Calculated properties

At the r²SCAN with spin-orbit coupling level, Ca5Sb4 (space group Cmce) shows a VB-edge spin splitting Δv from r2SCAN of 0.000 meV, a Rashba parameter at the VBM (r2SCAN) of 0.00 eV Å, a conduction-band-edge spin splitting calculated with r²SCAN of 0.000 meV, a r2SCAN Rashba coefficient αR at the CBM of 0.00 eV Å and a ΔE_valley (VBM, r2SCAN) of 0.000 meV. According to PBE, CeOs2Si2 (space group I4/mmm) has an atomic volume of 17.2 Å^3/atom. At the the learned potential PET-MAD (on structures that it relaxed and DFT didn't) level, LiTlMoO₄ (space group Cm) (ion: He, by: interstitial) shows a ML-potential diffusion barrier for interstitial He of 0.64 eV and a 3D migration barrier of interstitial He (machine-learning potential) of 0.86 eV. According to r2SCAN, LaBO₃ (space group Pnma) has a bulk modulus B of 113 GPa. At the PBE level, Mg₄Ru₇As₆ (space group Im3̄m) shows an E_form of -0.35 eV/atom. According to r²SCAN+U, with Eu²⁺ and U = 5 eV, CaEu₃S₄ (space group Pm3̄m) has an energy position of the first unoccupied 4f state from r²SCAN+U of 11.1 eV and a position of the highest occupied 4f level (r2SCAN+U) of 0.9 eV. At the r2SCAN level, BaMnRuP₂ (space group Cmme) shows a net spin moment of 0.00 μ_B/atom. According to r2SCAN, K₂O₂ (space group Cmce) has a mass density of 2.44 g/cm^3, an energy above the convex hull of competing phases of -91 meV per atom and a cohesive energy per atom of 3.03 eV/atom. As measured, K2O2 (Cmce) has a density of 2.4 g/cm³. At the r2SCAN level, pyrochlore-type PbTiO₃ shows a net spin moment of 0.00 μ_B/atom. According to r²SCAN+U, FeF₃ (space group R3̄) has an E_form of -2.52 eV/atom. When FeF3 (R-3c) is measured, the formation enthalpy is -1042 kJ/mol, or -2.7 eV/atom (298 K). According to r²SCAN+rVV10, Pb₂CuTeO₆ (space group I4/m) has a net spin moment of 0.00 μ_B/atom. According to constrained RPA (on PBEsol's bands without spin), CuSO4 (space group P4/n) has a Hubbard parameter U of the frontier d bands in the constrained random-phase approximation of 3.5 eV, a frontier d-band interaction-to-bandwidth ratio U/W (cRPA) of 3.58 and a ratio of the intersite electron-transfer energy cost to the hopping-induced orbital broadening of 4.23. According to r2SCAN, TiVAl₅Si (space group P4/mmm) has a theoretical band-gap energy of 0.00 eV. At the r²SCAN+rVV10 level, AgPbUCl₆ (space group P3̄) shows a shear modulus of 18 GPa and a tensile modulus of 47 GPa. According to r²SCAN+U, NaCaVF5 (space group C2/m) has a mass density of 3.09 g/cm^3. At the r2SCAN level, KSrCeBiO₆ (space group F4̄3m) shows an optical dielectric constant calculated with r2SCAN of 4.77. At the PBE level, NaUSn6 (space group Fm-3m) shows an E_form of -0.13 eV/atom. At the r2SCAN level, Na₂CaO₂ (space group C2/c) shows an E_form of -1.98 eV/atom. According to PBE, Ti₂AlB₂ (space group P6̄m2) has an atomic volume of 12.1 Å^3/atom. According to r²SCAN+rVV10, BaBiTeS2 (space group C2) has an atomic volume of 30.5 Å^3/atom. According to r²SCAN+U, ScCrO2 (space group R-3m) has an atomic volume of 13.3 Å^3/atom. According to PBE, Zr₄Ta₃C₅H₄ (space group P3̄m1) has a mass density of 9.34 g/cm^3, an energy above the convex hull of competing phases of 12 meV per atom, a cohesive energy per atom of 6.82 eV/atom and a density of states at the Fermi energy of 0.30 per eV per atom. According to r²SCAN+D4, C₂NS₂Cl₃ (space group P2₁/m) has a net spin moment of 0.00 μ_B/atom. At the the RPA on formation and cohesion (on PBEsol's orbitals) level, Pd₂In₃ (space group P3̄m1) (remark: from fcc In) shows a formation energy E_f at the RPA level of -0.54 eV/atom. When Pd2In3 (P-3m1) is measured, the formation enthalpy is -276.1 kJ/mol (powder, 320 K, tin solution calorimetry).